| Compound | Symmetry | System | Method | Volume [Å³/atom] | experimental value |
|---|---|---|---|---|---|
| 15R-zinc(II) sulfide | R3m | -4.5% [1-100] uniaxial strain | PET-OMAD-S (machine-learned potential) | 18.9 | unstrained ZnS (15-layer polytype, R3m): volume 19.85 Å³/atom (diffraction) |
| orthorhombic BaAlGaSe4 | Ama2 | - | PET-OMat-S+D3(BJ) (machine-learned potential) | 28.5 | - |